Calculated properties

formula	symmetry	system	functional	remark	calculated energy gap [eV]	observed
Nb4PdAg	Cmmm	on the lattice of Zr4PdAg	r2SCAN+SOC	-	0.00	-
indium selenide iodide	C2/m, no. 12	-	HSE06+D3	-	2.24	-
InAl₂P₃ (indium aluminum phosphide)	P3m1, no. 156	(0001) plane strained biaxially by -0.5%	revM06	-	3.22	-
Zr₂GeN	P6₃/mmc, no. 194	-	HSE03+SOC	-	0.00	-
SnSi₄ (tin silicide)	Imma, no. 74	-	HSE06 hybrid DFT	-	0.00	-
Be2CdZn2S5	R3m	+2% biaxial strain in the (11-20) plane	M06-SX	-	3.11	-
Hf2SnPtSe8	P2/m	-	HSE06+D3(BJ)	-	0.00	-
Al₄InAs₄Sb	Imm2, no. 44	-	DFT (PBEsol)	-	0.86	-
Ta₃Tl intermetallic	P4/mmm, no. 123	under an applied pressure of 1.5 GPa	HISS	-	0.00	-
B1 magnesium selenide	-	under uniaxial strain of +2.4% in the [001] direction	HSE06 hybrid DFT	-	2.49	unstrained MgSe (zinc blende, F-43m): band gap = 4.05 eV (300 K)
Ti2Zn2C	R-3m	-	HSE06 hybrid DFT	-	0.00	-
LaPtCu2	R3m	-	HSEsol	-	0.00	-
BaY₂O₃ (barium yttrium oxide)	C2/m, no. 12	-	PBEsol+U	-	0.00	-
Cd₃HgTe₄ (cadmium mercury telluride)	P3m1, no. 156	-	r2SCAN meta-GGA	-	0.57	Cd0.75Hg0.25Te (alloy, F-43m): optical gap = 1.15 eV (film, electrodeposited as x = 0.72, annealed at 300 C with Hg loss, optical absorption)
TaTiW₂ intermetallic	Fm-3m, no. 225	-	rMS-RPBEl	-	0.00	-
MgZn2Al2O6	R3m	-	HSE06 hybrid DFT	-	4.06	-
thallium metaniobate	R3m, no. 160	-	HSE12	-	2.87	-
lanthanum oxytelluride	P-3m1, no. 164	-	HISS	-	2.24	-
Ba₂SnMnO₆ (barium tin manganese oxide)	Fm-3m, no. 225	-	HSE06 hybrid DFT	not the ground state	1.30	-
beta-CuCNS	R3m, no. 160	-	HSE03	-	3.31	band gap = 3.6 eV (beta, hexagonal (rhombohedral), powder, UV-visible absorption)
AuInS₂ (gold indium sulfide)	R-3m, no. 166	-	HSE06 hybrid DFT	-	1.87	-
InGeTe3	R-3	-	HSE06+D3(BJ)	-	0.96	-
Cu₃O (copper oxide)	P-31m, no. 162	-	vdW-DF-C09	-	0.00	-
ZrBiSe (zirconium bismuth selenide)	Immm, no. 71	-	LDA (VWN)	-	0.00	-